DFT results

zero-dimensional perovskite Cs4PbBr6 [R-3c], on the r2SCAN+rVV10 structure by an optimally tuned hybrid with spin-orbit coupling → calculated least direct gap 5.41 eV [experiment: optical gap 3.94 eV (single crystal, 295 K, optical absorption)]
Cr₂GeC MAX phase by r²SCAN0 → bulk modulus 172 GPa [experiment: bulk modulus 182 GPa (compression to 50 GPa)]